Computed values

TiSnSi2O8 (space group P3) / PBE / volume 20 Å³ per atom
B2 Ga1 Pb1 Y6 (space group P4/mmm) / PET-OMAD-S (machine-learned potential) / volume 24 Å³ per atom
Al1 As1 In2 P2 (space group Imm2) / PBE / volume 25 Å³ per atom
2H-copper aluminum oxide (space group P6₃/mmc) / MACE-MPA-0 (machine-learned potential) / volume 10 Å³ per atom [experiment: volume 9.99 Å³/atom (diffraction)]
Pt2GeSi (space group Pmma) / PET-MAD-S 1.6 (machine-learned potential) / volume 15 Å³ per atom
Al1 Ga1 O3 (space group R3c) / MACE-MPA-0 (machine-learned potential) / volume 9 Å³ per atom
GaS (space group R-3m) / PBE+D3(BJ) / volume 22 Å³ per atom [experiment: GaS (P63/mmc): volume 21.57 Å³/atom (diffraction)]
Al1 Ga2 In1 P4 (space group Pm) / GFN1-xTB (tight binding) / volume 23 Å³ per atom
Ag3 K1 Se2 (space group C2/m) / PBE / volume 25 Å³ per atom [experiment: volume 23.98 Å³/atom (diffraction)]
FePt4Ni3 (space group P-4m2) / SevenNet-l3i5 (machine-learned potential) / volume 13 Å³ per atom
CoPt3Si4 (space group Pm) / AM05 / volume 14 Å³ per atom
KNa4CuSb2 (space group R-3m) / SevenNet-0 (machine-learned potential) / volume 29 Å³ per atom
Sc2AgAl (space group Fm-3m) / LDA / volume 19 Å³ per atom
Co2 Mn3 Ni7 (space group P2/m) / MEAM (force field) / volume 11 Å³ per atom
1T-RhTe2 (space group P-3m1) / PET-OMat-S (machine-learned potential) / volume 25 Å³ per atom [experiment: RhTe2 (Pa-3): volume 22.27 Å³/atom (diffraction)]
As1 In2 N1 (space group P-4m2) / PET-OMat-S (machine-learned potential) / volume 22 Å³ per atom
Cd1 S3 Sn1 (space group R3m) / PBE+D3(BJ) / volume 22 Å³ per atom
In4 Mg1 S8 Zn1 (space group F-43m) / SevenNet-0 (machine-learned potential) / volume 23 Å³ per atom
Ba1 Cu2 O2 (space group I4₁/amd) / rigid-ion Morse (force field) (remark: doubtful: it relaxed to a cell whose proportions differ from the given one's by over 8%) / volume 16 Å³ per atom [experiment: volume 16.48 Å³/atom (diffraction)]
Pt1 Si1 V1 (space group F-43m) / PBE / volume 16 Å³ per atom
Br1 Cl1 Cs2 (space group P4/mmm) / PBE / volume 40 Å³ per atom
Mg1 O4 Zn3 (space group R3m) / PBEsol / volume 12 Å³ per atom
Pb2 W1 (space group P6₂22) / PBE / volume 23 Å³ per atom
Cu3 In1 O2 (space group R-3m) / PBE / volume 17 Å³ per atom
Al2 In1 N3 (space group Cmc2₁) / MACE-MPA-0 (machine-learned potential) / volume 12 Å³ per atom
Mo2 W1 (space group C2/m) / PBEsol / volume 15 Å³ per atom
VCoB2 (space group I-4m2) / PBEsol / volume 8 Å³ per atom
NbMoS2Se2 (space group P-6m2) / GFN1-xTB (tight binding) (remark: doubtful: it relaxed to a cell whose proportions differ from the given one's by over 8%) / volume 18 Å³ per atom
Al1 As3 In5 P3 (space group Cm) / r²SCAN / volume 26 Å³ per atom
D03 Fe₃Ni / SevenNet-l3i5 (machine-learned potential) / volume 12 Å³ per atom
Mg2Zn2S3Se (space group P3m1) / WC / volume 22 Å³ per atom
Ge1 Si1 Ti2 (space group C2/m) / PET-MAD-S 1.6 (machine-learned potential) / volume 15 Å³ per atom